## CdBr₂, two-dimensional (2D) nanosheet, two monolayers stacked with a 180° twist, bromine above bromine
PBE+D3 results
bilayer binding energy: 0.128 J m⁻²

## InGaSeTe, sheet
HSE06@PBE results
remark: doubtful
ionization energy: 5.24 eV

## CdCl₂, two-dimensional (2D) nanosheet, bilayer, parallel stacking, Cl over Cl
PBE+D3(BJ) results
bilayer binding energy: 0.120 J m⁻²

## hexagonal MoN (P6₃/mmc)
SevenNet-0 (machine-learned potential) results
volume per atom: 10.2 A^3/atom
measured: MoN (P63mc): volume 10.01 Å³/atom (diffraction)